Computed values

formula, space group, system, functional, remark, result, observed
CaAuAgSiGe, C222₁, -, PET-MAD-S 1.6 (machine-learned potential), -, average volume per atom 19.6 Å^3/atom, -
Cs5K3S2Se2, Cm, "+2.4% uniaxial strain along [100], other dimensions held", DFT (PBEsol), -, strain-induced change in total energy 1.582 meV per atom; uniaxial normal stress (compression negative) 0.492 GPa, -
Ca₃ZnO₄, Pm3̄m, -, PET-OMAD-S (machine-learned potential), -, Hill shear modulus 75.91 GPa; polycrystalline Young's modulus (Hill) 188.0 GPa; frequency of the highest optical mode at Γ in the computed cell 403.2 cm-1; VRH Poisson's ratio 0.238; longitudinal wave velocity of the polycrystalline aggregate 7.343 km/s; transverse wave speed cT in a polycrystalline solid 4.303 km/s, -
Mg₂CdHg₄S₇, R3m, biaxially strained by +1% in the (0001) plane, HSE06 hybrid DFT, -, calculated smallest direct gap 1.079 eV; strain-induced change in total energy 1.610 meV per atom; average in-plane stress (σxx + σyy)/2 (tensile > 0) 1.031 GPa, -
Na₂GeN₂, I4/mmm, biaxially strained by -1.5% in the (100) plane, CHGNet 0.3.0 (machine-learned potential), -, strain-induced change in total energy 2.147 meV per atom; average in-plane stress (σxx + σyy)/2 (tensile > 0) -1.443 GPa, -
CsLiMnTe2, I-4m2, "+1.6% biaxial strain in the (001) plane, other dimensions held", HSE06 hybrid DFT, not the ground state, calculated VBM–CBM gap 2.32 eV, -
CoNi₂AgAl₄, P4/mmm, -, r2SCAN meta-GGA, -, "ρ_calc 6.419 g/cc; mean nearest-neighbor separation 2.510 angstrom; a-axis length 4.084 angstrom; lattice parameter c 6.082 angstrom; ⟨dNN⟩ (Co site, 8-fold coordination) 2.471 angstrom", -
TaRhNiMn, I4̄m2, -, MACE-MPA-0 (machine-learned potential), not the ground state, wavenumber of the lowest-lying optical phonon at the Brillouin zone centre (negative if imaginary) 131.8 cm-1, -
Y₃C, R3̄m, -, OFR2, -, average DOS within approximately ±0.2 eV of the Fermi level 1.130 states/eV per atom; average Fermi velocity 1.777 10⁵ m/s, -
AgGaO₂, I4̄2d, -, SevenNet-0 (machine-learned potential), -, average volume per atom 14.1 Å^3/atom, "AgGaO2 (Pna21): volume 13.59 Å³/atom (293 K, diffraction)"
Cs₂SrMnBr₆, P3̄m1, -, r2SCAN meta-GGA, -, average volume per atom 38.6 Å^3/atom, -
ordered Hg₀.₅Zn₀.₅Te, I4̄2d, under 1.5 GPa, Stillinger-Weber (force field), -, wavenumber of the lowest-lying optical phonon at the Brillouin zone centre (negative if imaginary) 60.09 cm-1, -